PdAu₃ [I4/mmm, no. 139], under uniaxial strain of -0.75% in the [001] direction
functional: r2SCAN
a-axis length: 4.142 Å
c lattice constant: 7.867 Å
calculated density: 17.16 g cm⁻³
avg. NN distance rNN: 2.856 Å
shortest Pd nearest-neighbour distance: 2.856 Å
maximum first-shell bond length around palladium: 2.929 Å

V₄InC₃ [P6₃/mmc, no. 194], (0001) biaxial strain, ε = +1.5%
functional: PBE
cell volume per atom: 11.3 Å³/atom

V₃Mn₃Sn₂ [Pm, no. 6], under uniaxial strain of +1% in the [010] direction
functional: PBEsol
remark: doubtful
cell volume per atom: 14.1 Å³/atom

SiAl₂ [P3̄m1, no. 164]
functional: PET-OMAD-S (machine-learned potential)
cell volume per atom: 15.4 Å³/atom

CaF2-type cobalt disilicide, (111) biaxial strain, ε = -2.25%
functional: PBEsol
a-axis length: 5.269 Å
calculated density: 5.233 g cm⁻³
avg. NN distance rNN: 2.273 Å
shortest Co nearest-neighbour distance: 2.273 Å
maximum first-shell bond length around cobalt: 2.309 Å
out-of-plane strain normal to (111): 1.969 %
measured: unstrained CoSi2 (C1, Fm-3m): a = 5.35 Å; unstrained CoSi2 (fluorite, Fm-3m): density = 4.94 g/cm³ (pycnometry)

AuVO₂ [R3̄m, no. 166], under uniaxial strain of +1.5% in the [0001] direction
functional: PBE+D3(BJ)
total magnetic moment per atom: 0.25 μ_B/atom

ScCu₂GaO₄ [P3̄m1, no. 164]
functional: PBEsol
calculated Eg^dir: 1.532 eV

Ba4GeBr4 [P-43m]
functional: PBEsol
calculated density: 3.776 g cm⁻³
avg. NN distance rNN: 3.210 Å
a-axis length: 7.454 Å
mean Ba-site bond distance (CN = 5): 3.238 Å

HgZn₃S₃Se [P3m1, no. 156]
functional: HSE06
calculated Eg^dir: 1.975 eV

SrPBr [I4mm]
functional: MACE-MPA-0 (machine-learned potential)
ΔHf: -0.88 eV/atom

BaIrO3 [Pm-3m]
functional: r2SCAN
density of states within about 0.2 eV of the Fermi energy: 0.659 states/eV per atom
DOS spin polarization near EF: -56.61 %

YScInN₃ [I4mm, no. 107]
functional: PBEsol
ΔHf: -1.46 eV/atom

In₄Ga₃AlN₈ [P4̄, no. 81], (001) biaxial strain, ε = +1%
functional: GFN1-xTB (tight binding)
strain energy per atom: 1.036 meV per atom
direction-averaged in-plane stress σip (positive for tension): 1.110 GPa

Ni2PdIn3 [Cmmm], at 12 GPa
functional: PBEsol
cell volume per atom: 16.4 Å³/atom

rock-salt silver monochloride [Fm3̄m, no. 225], strained +1.12% in shear between [110] and [001]
functional: r2SCAN
strain energy per atom: 0.050 meV per atom
τ: 0.060 GPa

ScGaN2 [R-3m], -0.5% biaxial strain in the (10-10) plane
functional: PBE
out-of-plane strain normal to (101̄0): 0.397 %

MgCd₃O₄ [Amm2, no. 38]
functional: PBEsol
cell volume per atom: 15.8 Å³/atom

SnSi₄C₅ [R3m, no. 160]
functional: PET-MAD-S 1.6+D3(BJ) (machine-learned potential)
c44: 122.8 GPa

Ga₃B₂N₅ [I4̄m2, no. 119], strained +4.5% in shear between [001] and [110]
functional: LAK
calculated energy gap: 3.52 eV

GaAlO₃ [R3̄c, no. 167]
functional: PBE
calculated energy gap: 3.08 eV
measured: GaAlO3 (alloy, R-3c): band gap = 6.45 eV (film, XPS energy-loss onset)

alpha-tellurium(IV) oxide
functional: PBEsol
remark: doubtful
avg. NN distance rNN: 1.918 Å
shortest interatomic distance involving Te: 1.918 Å

FeNi₂O₄ [Fd3̄m, no. 227], -2.25% biaxial (001) strain at constant perpendicular cell length
functional: LDA (VWN)
remark: doubtful
density of states within about 0.4 eV of the Fermi energy: 0.708 states/eV per atom

Mg₂AsCl [R3m, no. 160], (0001) biaxial strain, ε = -1.5%
functional: PET-OMat-S+D3(BJ) (machine-learned potential)
strain energy per atom: 3.426 meV per atom
direction-averaged in-plane stress σip (positive for tension): -1.496 GPa

Bi₂RuAlO₆ [R3̄, no. 148]
functional: MACE-MPA-0 (machine-learned potential)
lowest ω_opt(Γ) (< 0 if imaginary): 87.32 1/cm